| formula | space group | system | functional | remark | result | expt. |
|---|---|---|---|---|---|---|
| monoclinic LuNbS4 | P2/c, monoclinic | - | optB88-vdW | doubtful: it includes the strain energy of another functional's geometry | energy of formation -1.5 eV/atom | - |
| In$_{5}$P$_{4}$As | I$\bar{4}$ | - | PET-OMat-S (machine-learned potential) | - | elastic constant C44 40.34 GPa; Poisson's ratio (Hill average) 0.270; Vickers hardness (empirical estimate) 4.576 GPa; longitudinal speed of sound in a polycrystal 4.504 km/s; transverse speed of sound in a polycrystal 2.527 km/s; elastic Debye temperature 278.9 K | - |
| HfTiS$_{4}$ (hafnium titanium sulfide) | Imma | - | PET-OMAD-S (machine-learned potential) | doubtful: the cell and its end members may not have kept one structure | energy of mixing from TiS2 and HfS2 in the Fd-3m structure 14.19 meV/atom | - |
| PtAu2 | Cmcm | - | PBEsol | - | phonon-limited resistivity at 300 K 4 μΩ cm | - |
| SrMgO$_{2}$ (strontium magnesium oxide) | P3$_{1}$21 | - | rigid-ion Morse (force field) | - | elastic constant C44 20.76 GPa; Poisson's ratio (Hill average) 0.377; longitudinal speed of sound in a polycrystal 5.298 km/s; transverse speed of sound in a polycrystal 2.357 km/s; elastic Debye temperature 315.8 K | - |
| NaCl-type strontium telluride | - | - | r2SCAN | - | highest zone-centre vibration of the computed cell 125.0 cm⁻¹ | - |
| Pt$_{2}$TaS$_{3}$Se$_{3}$ | P3m1 | - | LDA | doubtful: it includes the strain energy of another functional's geometry | energy of formation -0.6 eV/atom | - |
| Ni-In compound NiIn$_{4}$ | Pm$\bar{3}$m | - | LDA | - | density of states within about 0.2 eV of the Fermi level 0.574 states/eV per atom | - |
| SrPbZnO2ICl | Cm | - | HSE06 | - | energy of formation -1.7 eV/atom | - |
| Ca2Cu3Sb | R-3m | - | HSE06 | doubtful: it includes the strain energy of another functional's geometry | energy of formation -0.3 eV/atom | - |
| Rb$_{6}$Te$_{2}$SeS | P3 | - | DD-RSH-CAM | - | calculated band gap 3.7 eV | - |
| Ti-V-Mo compound TiV$_{4}$Mo$_{3}$ | P4/mmm | - | HSE06 | doubtful: it includes the strain energy of another functional's geometry | energy of formation -0.1 eV/atom | - |
| BeLi$_{2}$Cl$_{4}$ (beryllium lithium chloride) | I$\bar{4}$2m | - | PBEsol | doubtful | hole mass (harmonic mean over directions) 2.985 m_e | - |
| MoHfS$_{3}$Te | P3m1 | - | PBEsol+DMFT | - | largest lasting moment of a d shell in the paramagnet 0.067 μB; largest instantaneous moment of a d shell 1.781 μB; mass enhancement of the quasiparticles 1.020 | - |
| Cu$_{7}$Si (copper silicide) | Fm$\bar{3}$m | -0.5% uniaxial strain along [110] | r2SCAN+rVV10 | - | density of states within about 0.2 eV of the Fermi level 0.256 states/eV per atom; energy relative to the unstrained cell 0.162 meV/atom; uniaxial stress, positive in tension -0.948 GPa | - |
| Rh-Pt-Zn-Cd compound Rh$_{3}$Pt$_{6}$Zn$_{2}$Cd | C2/m | - | vdW-DF2 | - | energy of formation -0.2 eV/atom | - |
| Sc2Hf2O7 | C2/m | - | HSE06 | - | energy of formation -3.5 eV/atom | - |
| RhInBr$_{6}$ (rhodium indium bromide) | C2 | - | LDA | - | bulk modulus 24 GPa | - |
| H$_{5}$NCl$_{2}$ | Imm2 | - | LDA | - | calculated band gap 5.6 eV | - |
| Hf-Ti-In compound HfTi$_{2}$In | P4/mmm | - | PBEsol | - | energy of formation -0.2 eV/atom | - |
| HfCuSn | P63mc | - | PBEsol | - | volume 18 Å³/atom | - |
| VPt | P4/mmm | +1% biaxial strain in the (001) plane | HSE06 | - | volume 14 Å³/atom | unstrained VPt (P4/mmm): volume 14.08 Å³/atom (diffraction) |
| SnPb$_{5}$Te$_{6}$ (tin lead telluride) | P$\bar{3}$1m | - | LDA | doubtful: it includes the strain energy of another functional's geometry | energy of mixing from PbTe and SnTe in the P63/mmc structure 1.897 meV/atom | - |
| Hf-Cd compound Hf$_{5}$Cd | P4/mmm | +1% uniaxial strain along [100] | r2SCAN | without LO-TO splitting | top optical phonon 144 cm-1 | - |
| Hf-Rh-Au compound Hf$_{2}$RhAu$_{3}$ | P4mm | - | LDA | - | volume 17 Å³/atom | - |
| KNaSiF$_{6}$ (potassium sodium hexafluorosilicate) | P312 | - | HSE06 | - | calculated band gap 9.1 eV | - |
| Co-Pt-Ni compound Co$_{5}$PtNi$_{2}$ | I4/mmm | - | PBEsol | - | net moment 1.3 μB/atom | - |
| Sc$_{3}$Ga$_{2}$N$_{5}$ (scandium gallium nitride) | R$\bar{3}$m | - | r2SCAN | - | calculated band gap 1.3 eV | - |
| HfV2C2 | R-3m | - | r2SCAN | - | energy of formation -0.7 eV/atom | - |
| Al2Hf2O7 | C2/m | - | HSE06 | - | calculated band gap 5.4 eV | - |
| Al$_{3}$SbAs$_{2}$ | I$\bar{4}$m2 | - | TASK | doubtful | mean electron mass 0.34 m_e | - |
| Ba-Pd compound Ba$_{2}$Pd$_{3}$ | Immm | - | HISS | - | volume 26 Å³/atom | - |